DFT results

| compound | space group | system | method | remark | result | lab value |
|---|---|---|---|---|---|---|
| Sn2Pt2S7Te | Cm | - | DFT-HSE06 | - | computed smallest direct gap 1.545 eV | - |
| La4Al4SeS | C2/m | - | DFT-PBEsol | - | volume 25.2 Å³/atom | - |
| VTaCSi | P-3m1, no. 164 | - | DFT-PBEsol | - | computed band gap 0.00 eV | - |
| Zn4HgSeTe4 | Cm, no. 8 | - | DFT-PBEsol | - | lowest optical phonon at the zone centre (negative if imaginary) 25.89 cm⁻¹ | - |
| Pd2HfMg | Fm-3m, no. 225 | +2% biaxial strain in the (111) plane | DFT-r2SCAN | - | lattice constant a 6.526 Å; density 9.945 g/cm³; mean distance to the nearest neighbour 2.749 Å; shortest distance from Mg to its first shell of neighbours 2.743 Å; longest distance from Mg to its first shell of neighbours 2.853 Å; strain normal to the (111) plane -1.787 % | - |
| skippenite (Bi2Se2Te) | - | +1.5% biaxial strain in the (0001) plane | r²SCAN+D3(BJ) | without LO-TO splitting | highest zone-center phonon 166 cm-1 | unstrained Bi2Se2Te (rhombohedral tetradymite-type, R-3m): highest zone-centre phonon = 159 cm⁻¹ (300 K, polarised micro-Raman) |
| Zn5Se3Te2 | R3m | - | PET-OMAD-S (machine-learned potential) | - | formation energy -0.54 eV/atom | - |
| KRbO2 | C2/c, no. 15 | +0.75% uniaxial strain along [001] | DFT-HSE06 | - | longest distance from K to its first shell of neighbours 2.886 Å; mean transverse strain -0.237 % | - |
| Al2In2SbAs3 | P-4m2, no. 115 | -1.5% uniaxial strain along [001] | DFT-r2SCAN | - | volume 26.9 Å³/atom | - |
| indium monotelluride-II | - | -3% uniaxial strain along [111], other dimensions held | DFT-HSE06 | - | density of states within about 0.2 eV of the Fermi level 0.438 states/eV per atom; mean Fermi velocity 10.21 10⁵ m/s; energy relative to the unstrained cell 5.369 meV/atom; uniaxial stress, positive in tension -1.750 GPa | - |
| Sn3AgLa2 | Cm, no. 8 | - | DFT-r2SCAN | - | formation energy -0.66 eV/atom | - |
| Al2PdIr2FeTi2 | P-4m2, no. 115 | - | PBEsol+DMFT | - | computed band gap 0.00 eV | - |
| RhTiSi | P63/mmc, no. 194 | - | PET-OMAD-S (machine-learned potential) | - | volume 13.7 Å³/atom | - |
| Al2InAs3 | I-4m2, no. 119 | - | DFT-r2SCAN | - | elastic Debye temperature 337.1 K | - |
| B3N2P | I-4m2, no. 119 | -0.75% biaxial strain in the (110) plane | DFT-PBEsol | doubtful | mean lattice thermal conductivity at 300 K 212.2 W/(m K); lattice thermal conductivity across the c axis at 300 K 237.0 W/(m K); mean lattice thermal conductivity at 300 K with a single isotope of each element 234.3 W/(m K) | - |
| YCo2SiP | I4mm | - | DFT-HSE06 | - | computed band gap 0.00 eV | - |
| VTe4 | C2/c, no. 15 | - | HSE06+D3(BJ) | - | magnetic moment 0.20 μB/atom | - |
| RhLiF4 | Cmmm, no. 65 | +2.4% uniaxial strain along [010] | SG4 | - | computed smallest direct gap 1.391 eV | - |
| CdZr2N | R3m | - | DFT-PBEsol | - | volume 17.1 Å³/atom | - |
| SnGe4 | R3m, no. 160 | - | DFT-PBEsol | - | computed band gap 0.00 eV | - |
| Sn4CaS5 | Immm, no. 71 | - | DFT-r2SCAN | - | formation energy -0.81 eV/atom | - |
| Tl2SnCd2Te4 | C2/m | - | DFT-r2SCAN | - | density 6.836 g/cm³; mean distance to the nearest neighbour 3.025 Å; lattice constant a 16.92 Å; lattice constant b 4.558 Å; lattice constant c 8.458 Å; β of the conventional cell 109.9 ° | - |
| K2HSCl | P21/m, no. 11 | on the lattice of K2HSBr | r²SCANh | - | computed band gap 4.57 eV | - |
| AlB2-type manganese diboride | - | - | rSCAN | - | density of states within about 0.4 eV of the Fermi level 0.147 states/eV per atom; largest spin moment on one atom 3.026 μB | ordered moment = 2.6 μB (powder, for Mn, neutron diffraction) |
| hafnium molybdate | P-3m1, no. 164 | - | vdW-DF2 | doubtful | hole mass (harmonic mean over directions) 3.942 m_e | - |
| PdTe5 | P2/m, no. 10 | - | DFT-PBEsol | - | density of states within about 0.4 eV of the Fermi level 0.458 states/eV per atom | - |
| AgSbSn | I4mm, no. 107 | - | DFT-PBEsol | - | bulk modulus 64 GPa | - |
| InLa3O | P4/mmm, no. 123 | - | DFT-PBEsol | - | bulk modulus 64 GPa | - |
| Cd2AgCuBa2S5 | Cm, no. 8 | +2.25% biaxial strain in the (001) plane | evGW0@PBEsol | - | computed band gap 1.65 eV | - |
| SiGe3N4O2 | P1 | - | DFT-r2SCAN | - | mean distance from Ge to its 4 nearest neighbours 1.810 Å | - |
| Al2CuAg | Cm, no. 8 | - | DFT-r2SCAN | - | volume 14.9 Å³/atom | - |
| Mg3ZnO4 | R-3m | - | DFT-r2SCAN | - | volume 9.4 Å³/atom | - |